YInTeSe in R3m, (11-20) face, t_film = 6.3 Å by AM05 → CBM depth below vacuum 3.0 eV
ordered Hf0.8Ti0.2S2 in C2/m, atomically thin sheet, thickness of 2 layers by PBE+D3(BJ) → energy of cleavage 0.4 J m⁻²
NiSb2 in Pnnm, point defect V_Sb^{×}, 24-atom supercell by PBE → D(E) averaged from about 0.4 eV below to about 0.4 eV above EF 0.499 states/eV per atom
MnSn2 in I4/mcm, (101) face, t_film = 10.3 Å by LDA (remark: doubtful: it includes the strain energy of another functional's geometry) → surface energy σ 1.1 J m⁻²
orthorhombic PtSi in Pnma, (001) face, t_film = 14.8 Å by PBE → work function 4.7 eV; vs experimental value: PtSi (Pnma): work function = 5.4 eV (300 K)
AuCu3Sn4 in C2/m, (010) surface, 10.5 Å film by PET-OMat-S (machine-learned potential) → surface energy σ 0.7 J m⁻²
CrTaO4 in I41md, (110) face, t_film = 7.0 Å by PBEsol → largest atomic spin magnetic moment 2.297 μB
ringwoodite (Mg2SiO4), point defect V_Si^{×}, 56-atom supercell by PBE → M_tot per cell 4 μB, largest atomic spin magnetic moment 0.619 μB
Cu2InAlS4 in I-4, point defect Zn_Cu (site 1 of 2), substitution level 1/8 by PBE → substitution energy E_sub 0.4 eV
Ta2Mo2CN3 in P3m1, point defect V_N^{×} (site 1 of 3), supercell size: 32 atoms, reference: pure elements by PBEsol → defect formation enthalpy ΔHf 2.8 eV
Au2O3 in Fdd2, (010) face, t_film = 9.6 Å by r2SCAN → ionization potential 6.7 eV
ordered PdSi0.25Ge0.75 in Pm by PBEsol → average bond length from Ge to its 8 closest atoms 2.646 Å, average bond length from Si to its 8 closest atoms 2.606 Å
NiGe in Pmmn, (010) surface, 10.1 Å film by r2SCAN → computed bandgap energy 0.0 eV
Ti3Ta2Ru5 in P2/m by BLYP → computed bandgap energy 0.0 eV
orthorhombic GeS, atomically thin sheet, 1-layer by LDA → ionization potential 4.7 eV; vs experimental value: GeS (orthorhombic layered, Pnma): ionisation energy = 5.74 eV (XPS)
Ge4SnSiN8 in R3m by PET-MAD-S 1.6 (machine-learned potential) → bulk elastic modulus 236 GPa
HfZr3Si4C8 in Cm by PET-MAD-S 1.6 (machine-learned potential) → enthalpy of formation -0.2 eV per atom
W3MoS7Se in P3m1, Sb substituting for S (site 3 of 7), 4.76% Sb by r2SCAN+D3(BJ) (remark: doubtful) → M_tot per cell 0.154 μB, largest atomic spin magnetic moment 0.038 μB
Ni2B in I4/mcm, (101) face, t_film = 6.5 Å by PBE → computed bandgap energy 0.0 eV; vs experimental value: bulk Ni2B (I4/mcm): band gap = 0 eV (metallic, no gap)
TaMoN2 in P-3m1, C substituting for N, 12.5% C by PBE → D(E) averaged from about 0.4 eV below to about 0.4 eV above EF 0.362 states/eV per atom
FeCo3 in P4/mmm by r2SCAN → unit-cell edge length a 2.471 Å, cell length c 7.261 Å
Sn9Pb3O16 in C222 by PBE (remark: doubtful: it includes the strain energy of another functional's geometry) → mixing energy relative to Pb3O4 and Sn3O4 in the P42/mbc structure 134.9 meV per atom
NbWMoSi6 in Fmm2 by r2SCAN → D(E) averaged from about 0.4 eV below to about 0.4 eV above EF 0.247 states/eV per atom
zinc-blende SiGe in F-43m, (110) surface, 7.9 Å film, hydrogen-capped by HSE06 → computed lowest direct band-gap energy E_dir 1.924 eV